Computed values

Calculations on Ti3NbO8 (P2/m) with r²SCAN yield a volume of 11 Å³/atom.

Calculations on monoclinic AgMnF4 (silver manganese fluoride) (P2_1/c) with r2SCAN+rVV10 yield a volume of 13 Å³/atom.

Calculations on cubic YH3 (yttrium hydride) (Pm-3m) with r²SCAN yield a volume of 19 Å³/atom. When YH3 (P-3c1) is measured, the volume is 9.57 Å³/atom (diffraction).

With r2SCAN+rVV10, we obtain for Sr2NiMoO6 (I4/m) a volume of 12 Å³/atom. Experimentally, Sr2NiMoO6 (I4/m) has a volume of 12.16 Å³/atom (diffraction).

With r²SCAN, we obtain for hexagonal Fe-Co-Ga compound FeCo6Ga (P-6m2) a volume of 11 Å³/atom.

With PBE, we obtain for orthorhombic Fe2O3 (iron oxide) (Pnma) a volume of 17 Å³/atom. Measurements on Fe2O3 (R-3c) find a volume of 10.09 Å³/atom (diffraction).

With r2SCAN+rVV10, we obtain for tetragonal CsAlI4 (cesium aluminum iodide) (I-42m) a volume of 50 Å³/atom.

Calculations on cubic Sm3AgC (samarium silver carbide) (Pm-3m) with r²SCAN yield a volume of 25 Å³/atom.

Calculations on rhombohedral Cs2Mn2O3(SeO3)2 (R3m) with r2SCAN+U yield a volume of 16 Å³/atom.

Calculations on orthorhombic Mn-Zn compound Mn3Zn2 (Cmcm) with r²SCAN yield a volume of 14 Å³/atom.

Calculations on orthorhombic BeP2O6 (I2_12_12_1) with PBE yield a volume of 17 Å³/atom. When BeP2O6 (P21/c) is measured, the volume is 11.51 Å³/atom (diffraction).

With r2SCAN+rVV10, we obtain for monoclinic CuNbI6 (copper niobium iodide) (P2/m) a volume of 36 Å³/atom.

With r2SCAN+rVV10, we obtain for cubic NaLi2Sb (sodium lithium antimonide) (Fm-3m) a volume of 19 Å³/atom.

Calculations on tetragonal Ba5O4S (I4/m) with r2SCAN+rVV10 yield a volume of 23 Å³/atom.

With r²SCAN, we obtain for Nb5Pd4P4 (I4/m) a volume of 15 Å³/atom. Experiment gives it a volume of 14.86 Å³/atom (295 K, diffraction).

Calculations on trigonal Cs2PtP6 (cesium platinum phosphide) (P-31m) with r²SCAN yield a volume of 29 Å³/atom.